First-principles data

Crystal, Space group, System, Method, Remark, Calculated band gap [eV], expt.
Ag₂CdSiSeTe₃ (010) surface, Cm, 13.1 Å thick film, DFT-HSE06, -, 1.49, -
orthorhombic HgO, -, -, HSE06+D3(BJ), -, 2.25, band gap 1.9 eV (montroydite)
TaWCo₄ (10-10) surface, P-3m1, 12.1 Å thick film, EV93, -, 0.00, -
Sr₂ZrMnO₆, Fm-3m, -, PBEsol+DMFT, not the ground state, 2.85, -
AgGaTe₂ (100) surface, P2₁/c, 7.6 Å thick film, DFT-HSE06, -, 2.25, "bulk AgGaTe2 (chalcopyrite, I-42d): band gap 1.31 eV (300 K, direct)"
SrAuCuGe₂ (100) surface, I-4m2, 8.7 Å thick film, DFT-HSE06, -, 0.00, -
HfTaNb (100) surface, I4mm, 5.0 Å thick film, DFT-HSE06, -, 0.00, -
Hg₂ZnSTe₂ (100) surface, I-4m2, 4.3 Å thick film, DFT-HSE06, -, 1.74, -
Ga₂Te₅, C2/m, -, HISS, -, 0.92, "Ga2Te5 (I4/m): smallest direct gap 1.36 eV (film, optical absorption corrected for scattering)"
Ca₂YZn₃ (110) surface, P4/mmm, 10.1 Å thick film, DFT-HSE06, -, 0.00, -
BiInO3, Pna21, -, WC, -, 2.87, -
In₄S₃Se₃, Pm, "two-dimensional crystal, 1-layer-thick film", sX-LDA, -, 0.96, -
ZrTaAg (100) surface, P4/nmm, 6.8 Å thick film, DFT-PBEsol, -, 0.00, -
Zr₂Co₂Cu (101) surface, P4/mbm, 12.2 Å thick film, DFT-HSE06, -, 0.00, -
Cd₂MgS₃, Cc, -, GW (G0W0 from r2SCAN), -, 3.12, -
MoGe2O6, C2/c, "(001) surface, 10.6 Å film", DFT-HSE06, -, 2.03, -